DFT results

Hf2Zr2S3Se5 (P3m1), (0001) in-plane biaxial strain of +1%
functional: DFT-LDA
atomic volume: 23 Å³ per atom

dipotassium trisulfide (Cmc21)
functional: PET-OMat-S (machine-learned potential)
atomic volume: 28 Å³ per atom
expt.: volume = 27.08 Å³/atom (diffraction)

Ge5SiN8 (Pm)
functional: PET-OMAD-S (machine-learned potential)
atomic volume: 12 Å³ per atom

SnWS3Se (P3m1)
functional: rev-vdW-DF2
atomic volume: 21 Å³ per atom

ordered Sn0.5Si0.5O2 (Cmmm)
functional: MACE-MPA-0 (machine-learned potential)
atomic volume: 10 Å³ per atom

TiSi3O8 (Fmm2)
functional: DFT (PBEsol)
atomic volume: 19 Å³ per atom

Na5F3Cl2 (R-3m), external pressure of 3 GPa
functional: DFT-LDA
atomic volume: 14 Å³ per atom

MgZnTe2 (P-4m2), +2% biaxial strain in the (001) plane
functional: DFT (PBEsol)
atomic volume: 31 Å³ per atom